## Hg3SbI3 (Pm, No. 6)
mBJ results
CBM effective mass: 0.12 m₀

## indium gallium zinc oxide (R3m, No. 160), [11-20], [1-100] shear strain component = +1.5%
PBEsol results
CBM effective mass: 0.19 m₀
measured: unstrained InGaZnO4 (amorphous): electron mass = 0.34 m_e

## GaIn7Se5S3 (P3m1, No. 156), at 4.5 GPa
rVV10 results
remark: doubtful: the gap is so narrow that the bands may be inverted
CBM effective mass: 0.07 m₀

## C8H18N2Te4 (C2/m)
r2SCAN+D3(BJ)-ATM results
CBM effective mass: 1.02 m₀

## Cr2BaO5 (Pmmn, No. 59)
HSE06 results
remark: doubtful
CBM effective mass: 4.71 m₀

## SnIn2SrO6 (R-3, No. 148), under biaxial strain of +1% in the (0001) plane, other dimensions fixed
r2SCAN results
CBM effective mass: 0.33 m₀

## yttrium oxide iodide (R-3m, No. 166)
MS-B86bl results
CBM effective mass: 1.24 m₀

## gadolinium orthovanadate (P2/c, No. 13), lattice fixed to that of GdTaO4
PBEsol results
CBM effective mass: 2.73 m₀

## CH3F2NOS (P-1, No. 2)
r2SCAN+D4 results
CBM effective mass: 1.06 m₀

## Ti2RuNiP2 (I-42d)
BLYP results
CBM effective mass: 1.20 m₀

## SnZrCa2S6 (P21/c, No. 14), (001) in-plane biaxial strain of +1.6%
r2SCAN results
CBM effective mass: 0.48 m₀

## Mg6Cd2S5Te3 (P3m1, No. 156), (0001) in-plane biaxial strain of +0.5%
r2SCAN results
CBM effective mass: 0.29 m₀

## C6H8N2O2 (P21/c, No. 14), at 2 GPa
r2SCAN+rVV10 results
CBM effective mass: 2.34 m₀

## C4H8N2O2Se (P-1, No. 2), at 3 GPa
r2SCAN+D3(BJ)-ATM results
CBM effective mass: 3.70 m₀

## AuNa3Te2 (I4132, No. 214), lattice fixed to that of Ag3AuTe2
r2SCAN results
CBM effective mass: 0.46 m₀

## TiMgGe2O7 (C2, No. 5)
r2SCAN results
remark: doubtful
CBM effective mass: 2.42 m₀

## Y2SeH4 (R-3m)
PBEsol results
CBM effective mass: 0.51 m₀

## Bi4SrBaO12 (C2/m, No. 12), (001) in-plane biaxial strain of +1.6%
mBJ results
CBM effective mass: 0.65 m₀

## monochlorogermane (Cmc21, No. 36)
rVV10 results
CBM effective mass: 0.50 m₀

## CsRb3Pd2H8 (P-4), at 1 GPa
HSE06 results
CBM effective mass: 0.97 m₀

## ZrHgCu2S2Te2 (C2, No. 5)
PBEsol results
remark: doubtful: the gap is so narrow that the bands may be inverted
CBM effective mass: 0.33 m₀

## lithium aluminum diselenide (I-42d, No. 122), -0.8% [100] uniaxial strain
PBEsol results
CBM effective mass: 0.39 m₀

## Al5P2AsSb2 (Imm2, No. 44)
r2SCAN results
CBM effective mass: 0.27 m₀

## zinc telluride (P6422, No. 181)
r2SCAN results
CBM effective mass: 0.09 m₀
measured: ZnTe (F-43m): electron mass = 0.13 m_e